LaYO3 in P3m1; GGA-PBE; computed bandgap 4.0 eV
TiHf2S3Se3 in P3m1; rev-vdW-DF2; V/N 22 Å3/atom
LaGdCuO4 in I4mm, +0.75% biaxial strain in the (001) plane; GGA-PBE; relative change in the (001) interplanar spacing -0.408 %
Hf4PtZn in C2/m; SevenNet-0 (machine-learned potential); incompressibility 124 GPa
MoS2, 2D slab; PBE+SOC; hole eff. mass (directional harmonic avg.) 0.538 m_e
InAlO3 in R3c; PET-MAD-S 1.6+D3(BJ) (machine-learned potential); V/N 10 Å3/atom
MoWRu4Co2 in P-6m2; GGA-PBE; net magnetization 0.4 Bohr magnetons per atom
Pd2GaSb in Pmn21; PET-MAD-S 1.6 (machine-learned potential); incompressibility 107 GPa
Li4GeCO6 in C2, at 8 GPa; SevenNet-l3i5 (machine-learned potential); V/N 9 Å3/atom
ordered HgSe0.5Te0.5 in R3m, on the lattice of Cd2SeTe; WC; computed bandgap 0.0 eV
cubic BAs in F-43m, +2.25% shear strain between [110] and [001]; HSE06 hybrid DFT; computed minimum direct energy gap 3.873 eV [experiment: unstrained BAs (zinc blende, F-43m): smallest direct gap 4.12 eV (300 K, spectroscopic ellipsometry)]
RuCoSi4 in R-3m, at 6 GPa; GGA-PBEsol; unit-cell parameter a 3.703 Å; unit-cell edge length c 20.02 Å; D_calc 5.706 g/cm3; mean nearest-neighbor separation 2.279 Å; minimum first-shell coordination distance d_min of Si 2.229 Å; maximum first-shell bond length around silicon 2.699 Å
ordered MoS0.5SeTe0.5 in P-3m1; PBE+D3(BJ) (remark: doubtful); conduction-band effective mass 0.69 m_e
ordered Ge0.25Si0.75O2 in C2, -1.2% uniaxial strain along [010]; AM05; V/N 13 Å3/atom
LiFeNbO4 in Imma, -2.4% uniaxial strain along [100]; PET-OMat-S (machine-learned potential); V/N 12 Å3/atom
Cs2TlPb3I9 in P-3m1; PET-OMAD-S (machine-learned potential); E_f -0.9 eV/atom
TiO2-II, +1.6% uniaxial strain along [001]; GGA-PBEsol; hole eff. mass (directional harmonic avg.) 1.030 m_e; total energy per atom referenced to zero strain 2.036 meV/atom; uniaxial stress σ (positive in tension) 4.237 GPa [experiment: unstrained TiO2 (anatase, I41/amd): hole mass 0.8 m_e (298 K)]
Mn3Co3Ni2N2 in Pmmm; GGA-PBEsol; D_calc 8.017 g/cm3; mean nearest-neighbor separation 1.989 Å; unit-cell parameter a 3.650 Å; b 3.686 Å; unit-cell edge length c 7.497 Å
Zn4InGaO7 in P63/mmc, +2.4% biaxial strain in the (0001) plane; MACE-MPA-0 (machine-learned potential); total energy per atom referenced to zero strain 9.657 meV/atom; average of the two in-plane principal stresses (tension taken as positive) 5.027 GPa
ordered In0.5Ga0.5AlO3 in R3, +2% uniaxial strain along [0001]; PET-OMAD-S (machine-learned potential); V/N 10 Å3/atom
LaGe in Pnma; r2SCAN meta-GGA; V/N 27 Å3/atom [experiment: LaGe (Cmcm): volume 26.46 Å³/atom (diffraction)]
Ag3AuCu2Sn2 in Amm2, at 20 GPa; LAK; V/N 16 Å3/atom
CuTe2I in P21/c, +6.75% shear strain between [001] and [010]; PBE+D3(BJ) (remark: doubtful: it relaxed to a cell whose proportions differ from the given one's by over 8%); hole eff. mass (directional harmonic avg.) 0.464 m_e; total energy per atom referenced to zero strain 6.578 meV/atom; shearing stress 1.056 GPa
KAu3S2 in C2/m, -2.25% biaxial strain in the (001) plane; PBE+D3 (remark: doubtful); hole eff. mass (directional harmonic avg.) 0.343 m_e
ordered Sc0.5Ga0.5N in R-3m; GGA-PBE; computed bandgap 1.5 eV
Ba2SnZrO6 in P4/mmm; GGA-PBE; E_f -2.7 eV/atom
CsLuHf2O6 in Amm2, at 1.5 GPa; GGA-PBEsol; V/N 14 Å3/atom
HfSi3C2Ge2 in Cm; GGA-PBEsol; average distance from the Hf site to its first coordination shell 2.378 Å
Nb2CN in Pmmm, P4/mmm order; GGA-PBEsol; V/N 11 Å3/atom
In5Al3N8 in C2/m, C2/m order with 58% unlike pairs; mBJ; computed minimum direct energy gap 1.582 eV
α-Ag3VO4; r2SCAN meta-GGA; highest spin moment of any atom 0.000 μ_B
TiVMnFe in P4mm; GGA-PBEsol; V/N 12 Å3/atom